Co1 O1 P1 Si1 [Pmc21] / GGA-PBEsol / density of states within about 0.2 eV of the Fermi level: 0.652 states/eV per atom / spin polarisation near the Fermi level: -73.37 % / largest spin moment on one atom: 1.424 μB
SrCd5 [F-43m] / r²SCAN / density of states within about 0.2 eV of the Fermi level: 0.398 states/eV per atom / elastic constant C11: 27.57 GPa / elastic constant C12: 47.71 GPa / elastic constant C44: 8.32 GPa
Eu1 Se2 [Immm] / r²SCAN / density of states within about 0.2 eV of the Fermi level: 0.849 states/eV per atom / spin polarisation near the Fermi level: 94.32 % / largest spin moment on one atom: 6.241 μB / energy relative to the P4/nmm structure: 75.28 meV/atom
Si1 W2 [P-31m], (0001) plane strained biaxially by +2%, remaining dimensions unchanged / r²SCAN / density of states within about 0.2 eV of the Fermi level: 0.423 states/eV per atom / energy relative to the unstrained cell: 15.99 meV/atom / mean in-plane stress, positive in tension: 6.863 GPa
Ni3 Pt1 Si2 [P-6m2], P = 3 GPa / r²SCAN / density of states within about 0.2 eV of the Fermi level: 0.526 states/eV per atom
Cr2TiZr2N5 [R3m] / SCAN+rVV10 / density of states within about 0.2 eV of the Fermi level: 0.269 states/eV per atom / spin polarisation near the Fermi level: -30.06 % / largest spin moment on one atom: 2.545 μB
Al1 Fe1 Sn1 [I4mm] / MGGAC / density of states within about 0.2 eV of the Fermi level: 0.169 states/eV per atom / mean Fermi velocity: 6.492 10⁵ m/s / spin polarisation near the Fermi level: 93.72 % / largest spin moment on one atom: 1.423 μB
Co1 Pt7 [Fm-3m], +1% equibiaxial strain in (001) / DFT-LDA (remark: doubtful) / density of states within about 0.2 eV of the Fermi level: 1.457 states/eV per atom
Hf1 Rh5 [Cmmm], +3% equibiaxial strain in (100) / vdW-DF-cx / density of states within about 0.2 eV of the Fermi level: 1.186 states/eV per atom
Cr4 Mo3 [C2/m] / GGA-PBEsol / density of states within about 0.2 eV of the Fermi level: 0.769 states/eV per atom
ordered Hf0.2Zr0.8Zn [P4/mmm], +1.6% uniaxial strain parallel to [100] / OFR2 / density of states within about 0.2 eV of the Fermi level: 0.283 states/eV per atom
Hf2 Se3 Te3 V1 [P3m1] / HSE / density of states within about 0.2 eV of the Fermi level: 0.148 states/eV per atom / spin polarisation near the Fermi level: 29.44 % / largest spin moment on one atom: 1.835 μB
Al3 Co2 Ni3 [P4/mmm] / SOGGA / density of states within about 0.2 eV of the Fermi level: 1.020 states/eV per atom
Bi1 Ga1 In4 P4 [R3m], -3% equibiaxial strain in (0001) / SCAN+rVV10 / density of states within about 0.2 eV of the Fermi level: 0.175 states/eV per atom
Al4 As1 N2 Sb1 [P3m1] / WC / density of states within about 0.2 eV of the Fermi level: 0.274 states/eV per atom
Co4 Ru1 W1 [F-43m] / GGA-PBEsol / density of states within about 0.2 eV of the Fermi level: 1.723 states/eV per atom / spin polarisation near the Fermi level: -39.01 % / largest spin moment on one atom: 0.944 μB
Fe5 Pt3 [I-4m2] / GGA-PBEsol / density of states within about 0.2 eV of the Fermi level: 1.008 states/eV per atom / spin polarisation near the Fermi level: -35.37 % / largest spin moment on one atom: 2.868 μB
Hf2 Nb1 Sb1 [Ama2] / LAK / density of states within about 0.2 eV of the Fermi level: 1.028 states/eV per atom
C2 Lu1 Ni1 [P4/nmm] / AM05 / density of states within about 0.2 eV of the Fermi level: 0.418 states/eV per atom
C1 Hf2 Mg1 [R3m], lattice parameters set to MgTi2C values / WC / density of states within about 0.2 eV of the Fermi level: 0.683 states/eV per atom / mean Fermi velocity: 2.913 10⁵ m/s
Hg2 Mg1 S1 Se2 [P3m1] / GGA-PBEsol / density of states within about 0.2 eV of the Fermi level: 0.410 states/eV per atom
Cu1 Pd1 Tl1 Zr1 [F-43m], lattice parameters set to ZrPdAuTl values / r²SCAN / density of states within about 0.2 eV of the Fermi level: 0.400 states/eV per atom / mean Fermi velocity: 5.140 10⁵ m/s
Bi2 Ni1 Sc1 [P4/nmm], P = 2 GPa / DFT-LDA / density of states within about 0.2 eV of the Fermi level: 0.629 states/eV per atom
Ga5 Rh1 U1 [P4/mmm], under uniaxial strain of +2.4% in the [100] direction, other dimensions fixed / GGA-PBEsol / density of states within about 0.2 eV of the Fermi level: 0.658 states/eV per atom / energy relative to the unstrained cell: 7.009 meV/atom / uniaxial stress, positive in tension: 5.206 GPa
Ni1 Pd1 Pt2 Sc4 [R-3m], P = 8 GPa / GGA-PBEsol / density of states within about 0.2 eV of the Fermi level: 0.665 states/eV per atom
Hf1 Mo2 N2 Ti1 [Pm], [001]–[010] shear strain: +6.75% / HSEsol / density of states within about 0.2 eV of the Fermi level: 0.334 states/eV per atom
cubic ZrCuF6 [Fm-3m] / MVS (remark: doubtful: the average over energy may be far from the value at the Fermi level itself, and can even change the other way) / density of states within about 0.2 eV of the Fermi level: 0.525 states/eV per atom
Ni2 Si1 V1 [P21/m], P = 10 GPa / WC / density of states within about 0.2 eV of the Fermi level: 0.677 states/eV per atom
C1 Pb2 Si1 [R3m] / r2SCAN+rVV10 / density of states within about 0.2 eV of the Fermi level: 0.286 states/eV per atom
Mn3 Sn1 [Pm-3n] / HSE (remark: not the ground state) / density of states within about 0.2 eV of the Fermi level: 0.401 states/eV per atom / spin polarisation near the Fermi level: -13.21 % / largest spin moment on one atom: 4.091 μB [experiment: Mn3 Sn1 (hexagonal, AB-stacked breathing kagome, P63/mmc): ordered moment 3 μB (for Mn, neutron diffraction)]
Ba1 Nb1 P2 [R-3m] / r²SCAN / density of states within about 0.2 eV of the Fermi level: 0.612 states/eV per atom / mean Fermi velocity: 3.696 10⁵ m/s
TiMo5 [P-3m1] / HSE / density of states within about 0.2 eV of the Fermi level: 0.467 states/eV per atom